Computed values

formula  space group  case  experimental value  functional  remark  result
tetragonal (P42/nmc) phase of Hf$_{0.5}$Zr$_{0.5}$O$_2$ doped with La on 6.25% of cation sites, with 1.56% of the O sites vacant for charge compensation  -  clamped to the polar phase's (111) plane at -3% biaxial strain, in its own lowest orientation, one quasi-random Hf15Zr15La2O63 cell  -  HSE06 on r2SCAN+rVV10 geometries  not checked against measurements; the tetragonal cell is distorted, and is tetragonal only on average  highest filled level relative to the polar Pca21 film's (aligned at the anions) -0.11 eV; lowest empty level relative to the polar Pca21 film's (aligned at the anions) 0.15 eV
TiN(111), with a full layer of O in the places of the next N, and H on one O in three  -  surface Ti atom (bonded to 2 O and 3 N, and to N of the adsorbate; 1.0 Å below the adsorbate-free surface's top heavy atom; one of 2 alike) beside adsorbed atomic N, coverage 1.08 per nm²  -  r2SCAN ΔSCF on r2SCAN+rVV10 geometries  its lab check passed, but had no case like this; an idealized termination; a bond of the surface opens  core-level Ti 2p3/2 binding-energy shift (relative to the substrate's own line) 0.65 eV; initial-state part of the Ti 2p3/2 shift (relative to the substrate's own line) 0.57 eV; final-state (screening) part of the Ti 2p3/2 shift (relative to the substrate's own line) 0.08 eV
amorphous oxide with a metal composition of In:Ga:Zn = 2:1:1  -  O atom (bonded to 3 In and 1 Zn; 3.63 Å from the defect) at an O vacancy (charge 0; the missing O was bonded to 1 In, 1 Ga and 1 Zn; nearest metals Ga at 1.4 Å, In at 1.8 Å, Zn at 2.0 Å, In at 3.6 Å and In at 3.8 Å)  -  LAK on r2SCAN geometries  such values missed their lab check; a learned potential made the glass  quadrupole coupling C_Q of ¹⁷O 3.01 MHz
bond scission in a free WF$_4$(OH) molecule to form WF$_4$ and OH  -  -  -  B2GP-PLYP-D3(BJ)//ωB97X-D3(BJ)  not checked against measurements  bond dissociation energy at 0 K 4.01 eV
symmetric Σ17 (334) [1$\bar{1}$0] tilt boundary in body-centered cubic iron  -  -  -  DFT (PBEsol)  the same calculation in r2SCAN missed its lab check; the boundary has opposed moments  grain boundary energy 1.828 J/m²
wurtzite ZnO  P63mc  Er on Zn's site, charge +1, no free-carrier scattering, 1e20 defects/cm³, 300 K, relaxation-time approximation  -  r2SCAN + T-matrix and Boltzmann transport  this method missed its lab check on dopants that give free carriers; the defect's scattering is probably a little low  phonon frequency (below which 50% of the heat is carried) 2.9 THz; phonon mean free path (below which 50% of the heat is carried) 34 nm
a-WO$_3$ with 4.1 OH/nm² (W native oxide model)  -  reaction [C2H3O2]* + Hf(NMe2)4 → NMe2* + [C2H3O2]Hf(NMe2)3 (Hf(NMe2)4 = tetrakis(dimethylamido)hafnium) at a full inhibitor layer of acetic acid (bound by AcOH + OH* → C2H3O2* + H2O; 3.4 per nm²), less one molecule per cell,, 1.46 nm² cell, gas at 10 Pa  -  transition-state theory on r2SCAN+rVV10  not checked against measurements; from a constrained structure, not a true saddle; may be too low, as electrons probably enter the slab's coarsely sampled conduction band; one patch of a glass that a learned potential made; with estimated vibrations  log10 of the net rate per site in s⁻¹, ignoring competing reactions (150 °C) -6.9; log10 of the net rate per site in s⁻¹, ignoring competing reactions (250 °C) -6.5; log10 of the net rate per site in s⁻¹, ignoring competing reactions (350 °C) -6.3
bare (001) surface of monoclinic HfO$_2$  -  etch step F2(g) → F (on 1 Hf and 1 O) + F (on 2 Hf) (F2 breaking its F-F bond), 1.06 nm² cell  -  rev-vdW-DF2//r2SCAN+rVV10  not checked against measurements; the surface is metastable, as it has a lower form  reaction energy (from the separated reactants to the product) -3.66 eV
Ag$_2$Si$_2$Sr  I4/mmm, tetragonal  -  a = 4.383, c = 10.464 Å (X-ray powder diffraction)  r2SCAN meta-GGA  -  lattice constant a 4.3863 Å; lattice constant c 10.4971 Å
non-crystalline Ga-Zn oxide of metal composition Ga:Zn = 5:1  -  O atom (bonded to 3 Ga at 1.85 to 1.88 Å), defect-free, quenched sample 2  -  LAK on r2SCAN geometries  such values missed their lab check; a learned potential made the glass  quadrupole coupling C_Q of ¹⁷O 5.53 MHz
monoclinic (P21/c) Hf$_{0.5}$Zr$_{0.5}$O$_2$ with Ga on 6.25% of cation sites and F on 3.12% of anion sites  -  stress-free, one quasi-random Hf15Zr15Ga2O62F2 cell  -  r2SCAN+rVV10  -  effective coordination number of O 3.4; mean bond length of O 2.120 Å; effective coordination number of F 3.0; mean bond length of F 2.225 Å
bare ruthenium(0001)  -  reaction Ru(tmm)(CO)3 → C7H5O3Ru* + H* (by C-H scission; Ru(tmm)(CO)3 = tricarbonyl(trimethylenemethane)ruthenium) at a full inhibitor layer of butanethiol (bound by BuSH → C4H9S* + ½ H2; 5.7 per nm²), less one molecule per cell,, 1.57 nm² cell  -  rev-vdW-DF2//r2SCAN+rVV10  not checked against measurements  reaction energy (from the separated reactants to the adsorbed products) 0.15 eV